{"compound": "RbCs3O2", "space_group": "P-4m2", "method": "DFT (PBEsol)", "remark": "without LO-TO splitting", "ω_max(Γ) [cm⁻¹]": 261}
{"compound": "Al2Zn4Y3", "space_group": "C2/m", "method": "r²SCAN+SOC", "electronic density of states near the Fermi level (within about 0.2 eV) [states/eV per atom]": 0.579}
{"compound": "Ga6PAs5", "space_group": "R3", "method": "DFT (PBEsol)", "atomic volume [Å³ per atom]": 22}
{"compound": "NbCrO3", "space_group": "R-3", "method": "DFT (PBEsol)", "atomic volume [Å³ per atom]": 10}
{"compound": "Zn3MgS3Te", "space_group": "P3m1", "system": "+4.5% shear strain between [0001] and [1-100]", "method": "hybrid DFT (HSE06)", "calculated smallest direct gap [eV]": 1.326}
{"compound": "CdMgGe2As4", "space_group": "C2", "system": "C2 order", "method": "DD-r²SCANH", "calculated energy band gap [eV]": 1.0}
{"compound": "PbSnMo6", "space_group": "Pm-3", "method": "DFT (r2SCAN)", "atomic volume [Å³ per atom]": 17}
{"compound": "C2H7N3O2", "space_group": "P-1", "system": "at 1 GPa", "method": "r²SCAN+D3(BJ)", "cell parameter along the b axis [Å]": 6.230, "density ρ [g/cm3]": 1.697, "avg. NN distance rNN [Å]": 1.126, "shortest bond length from N to its first coordination sphere [Å]": 1.028, "maximum first-shell N–neighbour separation r_max [Å]": 1.450, "volume change [%]": -3.923, "measured": "C2H7N3O2 (P-1): a = 4.345, b = 6.295, c = 8.543 Å (single crystal, 293 K, single-crystal X-ray diffraction, on the paper's own axes)"}